CdSn2SeTe2 (P3m1) by PET-OMat-S (machine-learned potential) -> volume 30.1 A^3/atom
Mo2Se3Te (Imm2), -3% (010) biaxial strain by MACE-MPA-0+D3(BJ) (machine-learned potential) -> volume 20.5 A^3/atom
TiZrSi2 (P2_1/m) by MACE-MPA-0 (machine-learned potential) -> volume 16.3 A^3/atom
Pt3Fe (P4/mmm) by GGA-PBEsol -> volume 14.3 A^3/atom; vs experimental value: Pt3Fe (Pm-3m): volume = 14.42 Å³/atom (diffraction)
TiZr2SiO8 (I-4) by MACE-MPA-0+D3(BJ) (machine-learned potential) -> volume 10.6 A^3/atom
chalcopyrite GaAgSe2 (I-42d), -3.6% (001) biaxial strain by CHGNet 0.3.0 (machine-learned potential) -> volume 25.6 A^3/atom; vs experimental value: unstrained GaAgSe2 (I-42d): volume = 24.26 Å³/atom (diffraction)
cubic Ag2O by GGA-PBEsol -> volume 17.3 A^3/atom; vs experimental value: volume = 17.98 Å³/atom (diffraction)
Zr3TiO8 (P-4m2), at 7.5 GPa by rigid-ion Morse (force field) (remark: doubtful) -> volume 10.5 A^3/atom
CdPb3Te4 (Pm-3m), +2.4% biaxial strain in the (001) plane by PET-OMAD-S (machine-learned potential) -> volume 33.4 A^3/atom
ZrTi3Si8 (Cm) by r²SCAN -> volume 14.9 A^3/atom
Ga4Ti5 (P6_3/mcm), -2.4% (0001) biaxial strain by GGA-PBEsol -> volume 15.0 A^3/atom; vs experimental value: unstrained Ga4Ti5 (P63/mcm): volume = 16.21 Å³/atom (diffraction)
TiWO4 (P2/c) by GGA-PBEsol -> volume 10.5 A^3/atom